compound  symmetry  system  method  result  experiment
CaCoSi  #129  (001) surface plane  PET-MAD  energy of the NH₃ dissociation transition state, optimised and evaluated with a machine-learned interatomic potential 0.11 eV; MLIP molecular adsorption energy of NH₃ (MLIP-relaxed structures) -0.63 eV; MLIP energy of adjacent coadsorbed NH₃ fragments (MLIP-relaxed structures) -0.90 eV  -
Hg₄O₂₈S₅Se₃  #1  -  HSE06+D3  theoretical Eg 3.9 eV  -
CsCl-type uranium monobismuthide  -  -  r²SCAN+rVV10  density ρ 13.25 g/cm^3; energy relative to competing phases 92 meV/atom; cohesive energy of the solid 4.53 eV/atom; total DOS at the Fermi energy 0.40 per eV per atom  UBi (tetragonal): density 13.6 g/cm³
NbRh₃  #194  -  DFT-PBE  mean atomic volume 15 Å3/atom  NbRh3 (Pm-3m): volume 14.43 Å³/atom (diffraction)
KTiO2  R-3m  no spin  DFT-PBE  mean atomic volume 13 Å3/atom  -
Al₃BC₃  #194  gap: HSE06, wavelength: 589, thickness: 500  r²SCAN with independent particles and HSE06's gap, at long wavelengths  n(0) (IPA) 2.43; independent-particle birefringence Δn in the long-wavelength limit 0.481  -
InRh₂Th₂  #127  -  DFT-PBE  density ρ 11.29 g/cm^3; energy relative to competing phases -24 meV/atom; cohesive energy of the solid 6.12 eV/atom; total DOS at the Fermi energy 0.61 per eV per atom  -
CuI:Li ([Li] = 10^17.5 cm⁻³, growth temperature 250 °C, anion share 1)  -  -  VASP (PBEsol with hybrid band edges)  base-10 logarithm of the hole concentration per cm³ 19.19; acceptor ionization energy 0.150 eV; log10 of the compensating charge density in cm⁻³ 16.81; common logarithm of the solubility per cubic centimeter 21.27; supersaturation (μ − μ_sat) -0.392 eV  -
Al₂BaIr₂  #129  (001) surface plane  DFT-PBE  γ_surf 0.9 J/m2  -
CsNa₄O₃Rb  #107  metal: Na  DFT-r2SCAN  reduction limit V_red (vs. Na) 0.52 V; first-step Na uptake capacity 34 mAh/g; Vox vs. Na 1.39 V; gravimetric capacity from sodium released in the initial oxidation step 75 mAh/g  -
AlCaHSi  #156  (0001) surface plane  r²SCAN+rVV10  γ_surf 0.9 J/m2  -
Cu₂Sr  #191  -  DFT-PBE  magnetic moment 0.0 μ_B/atom  -
MgNb₄SiSn₂  #140  -  DFT-r2SCAN  magnetic moment 0.0 μ_B/atom  -
O₁₃Pb₃Ta₄  #160  -  DFT-r2SCAN  density ρ 8.70 g/cm^3; energy relative to competing phases 12 meV/atom; cohesive energy of the solid 6.50 eV/atom  -
PPtSr  #194  -  DFT-r2SCAN  magnetic moment 0.0 μ_B/atom  -
BaGeIn₂Te₆  #97  -  r²SCAN+rVV10  theoretical Eg 0.7 eV  -